crystal & symmetry & case & functional & remark & result & expt. \\
\hline
Y2Ni4SnSi3 & Amm2 & - & PBEsol & - & volume per atom 15.7 Å³ per atom & - \\
HfPtNi2 & P4/mmm & - & BEEF-vdW & without LO-TO splitting & ω$_{max}$(Γ) 221 1/cm & - \\
GaN & - & -1.2% uniaxial strain along [1-100] & GLLB-SC & - & theoretical energy gap 3.13 eV & unstrained GaN (wurtzite, P63mc): band gap 3.5 eV \\
Sn$_5$Se$_7$ & C2/m, No. 12 & - & r2SCAN & - & compression modulus 26 GPa & - \\